Computed values

CaPb2SnTe4 in P2/m was studied in mBEEF, where its volume equals 33.7 A^3/atom. Within r²SCAN, SnRu5Hf4 in P4/mmm is found to have a volume of 16.7 A^3/atom. BiLi6Sb in C2/m was studied in SevenNet-l3i5 (machine-learned potential), where its volume equals 20.6 A^3/atom. In2Ni6N in Fm-3m was studied in MACE-MPA-0 (machine-learned potential), where its volume equals 12.3 A^3/atom. Within r²SCAN, WYN3 in Ama2 is found to have a volume of 14.8 A^3/atom. CoMoSi in Pnma was studied in PET-OMat-S (machine-learned potential), where its volume equals 12.6 A^3/atom. CuHg2GaSe4 in Fmm2 was studied in r²SCAN, where its volume equals 25.5 A^3/atom. Within GGA-PBEsol, FeTlBr4 in Pnna (remark: not the ground state) is found to have a volume of 32.5 A^3/atom. In experiments on it, the volume is 33.91 Å³/atom (diffraction). Within r2SCAN+rVV10, GaAlNi8V2 in P-1 is found to have a volume of 11.1 A^3/atom. Ca5SrSSe3Te2 in Cm was studied in r²SCAN, where its volume equals 28.7 A^3/atom. Within r²SCAN, Cu3CsSTe in Cm is found to have a volume of 30.6 A^3/atom. AlIn2As3 in C2 was studied in GGA-PBEsol, where its volume equals 26.2 A^3/atom. Within GGA-PBEsol, Sn3HgMg4S6Te2 in I4mm is found to have a volume of 23.5 A^3/atom. Pd2LaSbP in P4/nmm was studied in r2SCAN+SOC, where its volume equals 20.5 A^3/atom. Cs4Cl3F in Pm-3m was studied in GGA-PBEsol, where its volume equals 38.2 A^3/atom. CrZr2N3 in Immm was studied in PET-OMat-S (machine-learned potential), where its volume equals 11.2 A^3/atom. Within PET-OMAD-S (machine-learned potential), Y6As5Bi in C2/m is found to have a volume of 24.8 A^3/atom. Within GGA-PBEsol, InTa3 in P4/mmm is found to have a volume of 18.3 A^3/atom. Within HSE, CoLa4Cl5 in C2/m is found to have a volume of 32.5 A^3/atom. Within GGA-PBEsol, AgPt5Ca6 in Cmmm is found to have a volume of 20.8 A^3/atom. Within r²SCAN, FePd8Cu2 in C2/m is found to have a volume of 14.2 A^3/atom. Within r2SCAN+D3(BJ), RhNb in P4/mmm is found to have a volume of 15.4 A^3/atom. As measured, it has a volume of 15.38 Å³/atom (diffraction). Within GGA-PBEsol, PdRa2O3 in Immm is found to have a volume of 18.3 A^3/atom. AlRhRuNb in P4mm was studied in r²SCAN, where its volume equals 14.5 A^3/atom.